Benchmark for famatinite (Cu3SbS4)

### Volume
| source | value | notes |
|---|---|---|
| expt. | 19.55 Å³/atom | diffraction |
| hybrid DFT (HSE06) | 19.71 Å³/atom | calculated |
| DFT-PBEsol | 18.96 Å³/atom | calculated |
| DFT-PBE | 19.97 Å³/atom | calculated |
| SevenNet-l3i5 (machine-learned potential) | 19.82 Å³/atom | calculated |
| vdW-DF3-opt1 | 19.19 Å³/atom | calculated |
| r2SCAN+rVV10 | 19.11 Å³/atom | calculated |
| PET-MAD-S 1.6 (machine-learned potential) | 19.37 Å³/atom | calculated |
| PET-OMat-S (machine-learned potential) | 19.84 Å³/atom | calculated |
| the RPA on the volume (on r2SCAN's orbitals) | 19.26 Å³/atom | calculated |
| r2SCAN+SOC | 19.35 Å³/atom | calculated |
| AM05 | 19.08 Å³/atom | calculated |
| DFT (LDA) | 18.61 Å³/atom | calculated |
| PET-OMAD-S (machine-learned potential) | 18.94 Å³/atom | calculated |
| DFT (r2SCAN) | 19.37 Å³/atom | calculated |

### Lattice constant c
| source | value | notes |
|---|---|---|
| expt. | 10.754 Å | famatinite, 300 K |
| expt. | 10.762 Å | tetragonal famatinite, ceramic, 300 K, powder XRD |
| DFT-PBEsol | 10.65 Å | calculated |
| DFT (r2SCAN) | 10.74 Å | calculated |

### Lattice thermal conductivity at 300 K
| source | value | notes |
|---|---|---|
| expt. | 3.96 W/(m K) | thermal conductivity, polycrystal, 300 K |
| expt. | 3.4 W/(m K) | thermal conductivity, polycrystal, 98% dense, 300 K, laser flash |
| expt. | 2.7 W/(m K) | thermal conductivity, 300 K |
| DFT (r2SCAN) | 6.415 W/(m K) | calculated |
| PET-OMAD-S (machine-learned potential) | 6.066 W/(m K) | calculated |
| DFT-PBEsol | 7.279 W/(m K) | calculated |

### Formation energy
| source | value | notes |
|---|---|---|
| expt. | -248 kJ/mol, or -0.321 eV/atom | formation enthalpy, powder, 298 K, EMF |
| r2SCAN+D4 | -0.366 eV/atom | calculated |
| BLYP | -0.239 eV/atom | calculated |
| HSEsol | -0.345 eV/atom | calculated |
| hybrid DFT (HSE06) | -0.326 eV/atom | calculated |
| DFT (r2SCAN) | -0.311 eV/atom | calculated |
| PET-MAD-S 1.6 (machine-learned potential) | -0.334 eV/atom | calculated |
| DFT-PBEsol | -0.267 eV/atom | calculated |
| the RPA on formation and cohesion (on r2SCAN's orbitals) | -0.3 eV/atom | calculated |
| DFT (LDA) | -0.301 eV/atom | calculated |
| vdW-DF3-opt1 | -0.322 eV/atom | calculated |
| PET-OMAD-S (machine-learned potential) | -0.264 eV/atom | calculated |
| RPA@r2SCAN | -0.365 eV/atom | calculated |
| DFT-PBE | -0.234 eV/atom | calculated |
| SevenNet-l3i5 (machine-learned potential) | -0.237 eV/atom | calculated |

### Lattice constant a
| source | value | notes |
|---|---|---|
| expt. | 5.387 Å | powder, combined X-ray and neutron Rietveld refinement |
| expt. | 5.386 Å | single crystal, four-circle single-crystal X-ray diffraction |
| expt. | 5.38 Å | 298 K |
| expt. | 5.382 Å | tetragonal |
| DFT-PBEsol | 5.342 Å | calculated |
| DFT (r2SCAN) | 5.371 Å | calculated |

### Band gap
| source | value | notes |
|---|---|---|
| expt. | 0.74 eV | famatinite, 298 K |
| expt. | 0.9 eV | optical gap, roughly, at room temperature, by diffuse reflectance, on a polycrystal |
| hybrid DFT (HSE06) | 0.43 eV | calculated |
| DFT-PBEsol | 0.00 eV | calculated |
| r2SCAN+D3(BJ)+SOC | 0.00 eV | calculated |
| vdW-DF3-opt1 | 0.00 eV | calculated |
| TM | 0.00 eV | calculated |
| DFT-PBE | 0.00 eV | calculated |
| r2SCAN-L | 0.00 eV | calculated |
| r2SCAN+rVV10 | 0.00 eV | calculated |
| DFT (LDA) | 0.00 eV | calculated |
| LDA (VWN) | 0.00 eV | calculated |
| DFT (r2SCAN) | 0.00 eV | calculated |
| rev-vdW-DF2 | 0.00 eV | calculated |
| TPSS | 0.00 eV | calculated |
| optB88-vdW | 0.00 eV | calculated |

### Density
| source | value | notes |
|---|---|---|
| expt. | 4.57 g/cm³ | famatinite |
| expt. | 4.687 g/cm³ | famatinite, 299 K, X-ray density |
| expt. | 4.66 g/cm³ | famatinite |
| expt. | 4.635 g/cm³ | famatinite, 300 K |
| r2SCAN0 | 4.72 g/cm³ | calculated |
| HSEsol | 4.82 g/cm³ | calculated |
| DFT-PBEsol | 4.827 g/cm³ | calculated |
| DFT (r2SCAN) | 4.72 g/cm³ | calculated |
| hybrid DFT (HSE06) | 4.64 g/cm³ | calculated |
| DFT-PBE | 4.58 g/cm³ | calculated |
| HSE06+D3 | 4.87 g/cm³ | calculated |
| r2SCAN+rVV10 | 4.78 g/cm³ | calculated |